orthorhombic Sc4Se [Cmce]
functional: SevenNet-0 (machine-learned potential)
lowest zone-center optical phonon frequency (negative if imaginary): 64.24 cm-1

Cd2Si2PAs3 [P1]
functional: RS-DDH
theoretical band gap: 1.42 eV

BaAuNiF6 [C2]
functional: HSE
remark: doubtful: the cells may be in different spin or electronic states, so their differences needn't come from the stated change
theoretical band gap: 2.87 eV

Y2Zr2O7 [Fd-3m], +2.4% uniaxial strain along [001]
functional: SevenNet-l3i5 (machine-learned potential)
strain energy E_s: 5.992 meV/atom
tension-positive uniaxial stress: 5.970 GPa

Hf3Ta5N8 [Amm2]
functional: GGA-PBEsol
formation energy from the elements: -1.45 eV/atom

tetragonal ordered NiMoSi1.5Ge0.5 [P4mm]
functional: r²SCAN
formation energy from the elements: -0.08 eV/atom

rhombohedral Nb2NiAl3 [R-3m]
functional: TM
average DOS within approximately ±0.2 eV of the Fermi level: 0.586 states/eV per atom

tetragonal ordered Ge0.5Sn0.5TaC [I-4m2]
functional: GGA-PBEsol
formation energy from the elements: 0.71 eV/atom

tetragonal PtPd2Tl [P4/mmm]
functional: optB88-vdW
volume per atom: 17.3 Å³ per atom

tetragonal Y2PdMn3Al4 [P-4m2]
functional: r²SCAN
formation energy from the elements: -0.39 eV/atom

scheelite-type CaMoO4 [I41/a], -2% biaxial strain in the (001) plane
functional: GGA-PBEsol
volume per atom: 12.5 Å³ per atom
experiment: unstrained CaMoO4 (I41/a): volume 12.99 Å³/atom (298 K, diffraction)

Y4SnBiS2 [P2/m]
functional: r²SCAN
mass per unit volume: 5.974 g/cm³
⟨d_NN⟩: 2.912 Å
cell length a: 7.241 Å
lattice parameter b: 4.183 Å
lattice constant c: 7.275 Å
interaxial angle β in the conventional cell: 109.5 degrees